DFT results

1. NiRuCu3 (space group Imm2): SevenNet-l3i5 (machine-learned potential) arithmetic mean of the Voigt and Reuss shear moduli 51.74 GPa, Young's modulus (Voigt–Reuss–Hill average) 142.0 GPa, Poisson's ratio (Voigt–Reuss–Hill average) 0.372, polycrystalline longitudinal elastic wave velocity v_l 5.155 km s⁻¹, transverse wave speed c_T in a polycrystalline solid 2.324 km s⁻¹, θ_D^el 339.4 K
2. W3ZrS7Te (space group P3m1), at 4 GPa: GFN1-xTB (tight binding) (remark: doubtful: the gap is so narrow that the bands may be crossed or inverted) calculated E_gap 0.1 eV
3. MnIr2Sn4 (space group R-3m): vdW-DF-cx (remark: not the ground state) calculated E_gap 0.0 eV
4. YB6 (space group Pm-3m): rVV10 density of states within about 0.4 eV of the Fermi energy 0.129 states/eV per atom
5. MoHfSi2C4 (space group P3m1), with the lattice vectors of TiMoSi2C4: DFT (r2SCAN) average nearest-neighbor distance 1.910 Å, mean distance d_avg of the 4 nearest atoms from the Hf site 2.080 Å
6. GeSi3O8 (space group Cmmm): DFT-PBEsol (remark: without LO-TO splitting) maximum zone-center phonon frequency (no LO-TO splitting) 900 1/cm
7. MnB4 (space group Pnnm), +2.25% uniaxial strain along [100]: DFT (r2SCAN) V/N 7 Å³ per atom; vs measured: unstrained MnB4 (C2/m): volume 7.33 Å³/atom (diffraction)
8. GaZn2Y3 (space group P-3m1), (0001) biaxial strain, ε = +0.8%: AM05 density of states within about 0.2 eV of the Fermi energy 0.899 states/eV per atom
9. AgZr4Hf (space group P4/mmm): DFT-PBEsol lowest optical phonon frequency at Γ (imaginary shown as negative) 57.29 1/cm
10. Ti2O (space group P42/mnm): r2SCAN+SOC density of states within about 0.2 eV of the Fermi energy 0.599 states/eV per atom
11. orthorhombic BeSiN2, (010) biaxial strain, ε = -1%: DFT-PBEsol hole conductivity effective mass (directional harmonic mean) 0.759 m_e, strain energy 2.962 meV/atom, ⟨σ_∥⟩ (tension positive) -5.540 GPa
12. kesterite CdCu2GeSe4: WC (remark: doubtful: it includes the strain energy of another functional's geometry) ΔH_f -0.2 eV per atom
13. Zr3O (space group P6322), (0001) biaxial strain, ε = +1%: DFT (r2SCAN) V/N 18 Å³ per atom; vs measured: unstrained Zr3O (R-3c): volume 17.83 Å³/atom (diffraction)
14. TaW6Ti (space group P4/mmm): vdW-DF3-opt1 ΔH_f -0.1 eV per atom
15. CuCsF6 (space group R-3): PET-MAD-S 1.6 (machine-learned potential) ΔH_f -1.7 eV per atom
16. Hf2Ge (space group I4/mcm), ε_[001] = +1%, uniaxial: MACE-MPA-0 (machine-learned potential) strain energy 1.112 meV/atom, σ (uniaxial, tension positive) 1.833 GPa